Compound & Symmetry & Case & Functional & Result & observed \\
\hline
rocksalt yttrium antimonide & - & at 1.5 GPa & MACE-MPA-0 (machine-learned potential) & average volume per atom 29 Å^3/atom & YSb (Fm-3m) at ambient pressure: volume 29.28 Å³/atom (diffraction) \\
SnSi$_9$ & I$\bar{4}$ & - & PET-OMat-S (machine-learned potential) & bulk modulus K 80 GPa & - \\
Ti$_4$Hf$_4$CN$_7$ & Amm2 & at 10 GPa & DFT (PBE) & computed bandgap energy 0.0 eV & - \\
L12 NbRu$_3$ & Pm$\bar{3}$m & - & DFT (PBE) & unit-cell parameter a 3.893 Å; volumetric mass density 11.15 g/cm3; avg. NN distance r$_{NN}$ 2.752 Å & - \\
2H-tin disulfide & P$\bar{3}$m1 & -1.6% biaxial strain in the (0001) plane & PBE+D3 & computed smallest direct gap 1.868 eV & unstrained SnS2 (CdI2 type (C6), P-3m1): smallest direct gap 2.88 eV (direct transition, optical absorption) \\
B2 nickel monoaluminide & - & - & PBE+D2 & average volume per atom 12 Å^3/atom & volume 11.96 Å³/atom (diffraction) \\
Cu$_2$HgSiSe$_4$ & I$\bar{4}$ & - & PET-MAD-S 1.6 (machine-learned potential) & elastic stiffness constant C$_{44}$ 31.58 GPa & - \\
VNbC & P2/m & - & DFT-LDA & mean distance d$_{avg}$ of the 3 nearest atoms from the V site 2.022 Å & - \\
KScTi$_2$O$_6$ & Pmm2 & - & DFT (PBEsol) & unit-cell parameter a 3.423 Å; unit-cell edge length b 7.475 Å; cell parameter along the c axis 4.808 Å; volumetric mass density 3.722 g/cm3; avg. NN distance r$_{NN}$ 1.947 Å; min. K–1NN distance 2.568 Å & - \\
rhodium dioxide & - & 2D slab, -2% biaxial strain in its plane & DFT (PBE) & work function φ 7.0 eV & - \\
pyrochlore lutetium hafnate & Fd$\bar{3}$m & - & DFT (PBEsol) & bulk modulus K 188 GPa & - \\
cubic barium zirconate & - & - & SevenNet-0 (machine-learned potential) & lowest zone-center optical phonon frequency (negative if imaginary) 83.09 cm^-1 & - \\
InAlN$_2$ & P3m1 & +1% uniaxial strain along [0001] & MACE-MPA-0 (machine-learned potential) & lowest zone-center optical phonon frequency (negative if imaginary) 139.1 cm^-1 & - \\
Ni$_3$Zn$_3$GaAs & Amm2 & on the lattice of Ni3Zn3GaSb & DFT (PBEsol) & density of states within about 0.2 eV of the Fermi energy 0.491 states/eV per atom & - \\
Al$_3$GaSb$_2$As$_2$ & Pmm2 & - & DFT (PBEsol) & lowest zone-center optical phonon frequency (negative if imaginary) 51.67 cm^-1 & - \\
fluorite-type nickel disilicide & - & +1.5% biaxial strain in the (001) plane & AM05 & density of states within about 0.2 eV of the Fermi energy 0.297 states/eV per atom; average Fermi velocity 6.534 10⁵ m/s; strain energy per atom 2.802 meV atom⁻¹; direction-averaged in-plane stress σ$_{ip}$ (positive for tension) 2.242 GPa & - \\
Al3B5N8 & Pmm2 & - & HSE06@PBE & computed bandgap energy 4.1 eV & - \\
siderite (iron carbonate) & R$\bar{3}$c & spins alternating (0001) planes & HSE03 & maximum atom-resolved spin moment 3.521 Bohr magnetons & FeCO3 (calcite type, R-3c): ordered moment 5 μB (for Fe, neutron diffraction) \\
Hf$_2$ZrTiSe$_8$ & P$\bar{4}$2m & - & HSE06 hybrid DFT & computed smallest direct gap 1.024 eV & - \\
TaVN2 & P-6 & +1% biaxial strain in the (0001) plane & DFT (PBE) & average volume per atom 11 Å^3/atom & - \\
AgVOSe & Pmm2 & - & r2SCAN meta-GGA & net spin moment 0.5 μB/atom & - \\
Ru$_3$Ir & Imm2 & - & DFT (PBEsol) & density of states within about 0.2 eV of the Fermi energy 0.784 states/eV per atom; average Fermi velocity 6.083 10⁵ m/s & - \\
scandium tantalate & P$\bar{4}$m2 & - & DFT-LDA & unit-cell parameter a 3.447 Å; cell parameter along the c axis 5.073 Å; volumetric mass density 7.985 g/cm3; avg. NN distance r$_{NN}$ 1.994 Å & - \\
LiAlSn$_2$P$_4$ & I$\bar{4}$ & - & DFT (PBE) & hole effective mass m$_h$* harmonically averaged over directions 0.288 mₑ & - \\